DFT results

PBE+D3 predicts that NaCl-type LaS (remark: the same as its TO mode, since it is a metal in this method) has a LO phonon at Γ of 267 cm⁻¹.
rev-vdW-DF2 predicts that bcc Fe (space group Im-3m) has a spin moment of Fe of 2.19 μB. When it is measured, the ordered moment is 2.2 μB (bcc, for Fe, 0 K, neutron diffraction).
optB88-vdW gives EuBiW2O9 (space group Pnma) a formation energy of -2.42 eV per atom.
PBE0 gives the Pd-Al compound Pd2Al (space group Pnma) a volume of 14.3 Å³ per atom.
HSE06+D3 gives melilite-type Ca2O7Si2Zn a computed least direct gap of 6.34 eV.
HSEsol gives alpha-FeP4 a lattice constant a of 4.572 Å, a lattice constant b of 13.479 Å, a lattice constant c of 6.919 Å and a cell angle β of 101.53 degrees.
DFT-r2SCAN gives cubic CsPbCl3 (space group Pm-3m) a bulk modulus of 25 GPa. Experiment gives CsPbCl3 (Pm-3m) a bulk modulus of 20.5 GPa (cubic perovskite, single crystal, 323 K, adiabatic, Hill average from single-crystal elastic constants, ultrasonic pulse).
r2SCAN0 predicts that wakefieldite (O4VY) (remark: the highest polar mode's) has a TO phonon at Γ of 846 cm⁻¹.
revTPSS gives W5Si3-type Cr5Si3 a volume of 11.5 Å³ per atom. As measured, it has a volume of 12.18 Å³/atom (diffraction).
MS2 predicts that LuCo3B2 (lutetium cobalt boride) (space group P6/mmm) has a volume of 10.4 Å³ per atom. In the lab, it shows a volume of 10.77 Å³/atom (diffraction).
revPBE+D3 predicts that orthorhombic CuGeO3 has a volume of 12.1 Å³ per atom. When it is measured, the volume is 11.98 Å³/atom (diffraction).
DFT-PBEsol gives the Ni-Ti-Al compound Ni2TiAl (space group Fm-3m) a volume of 12.4 Å³ per atom.
optB88-vdW predicts that GdB6 (gadolinium boride) (space group Pm-3m) has a formation energy of -0.48 eV per atom.
vdW-DF-cx gives α-CaN2Si a formation energy of -1.40 eV per atom.
revPBE gives D022 Al3Ta a volume of 16.2 Å³ per atom. In experiments on it, the volume is 15.75 Å³/atom (293 K, diffraction).
vdW-DF2 predicts that AuTeI (space group P21/c) has a lattice constant a of 7.668 Å, a lattice constant b of 8.162 Å, a lattice constant c of 7.645 Å and a cell angle β of 107.05 degrees. When AuTeI (P21/c) is measured, a = 7.313, b = 7.624, c = 7.255 Å (crystal structure determination, on the paper's own axes).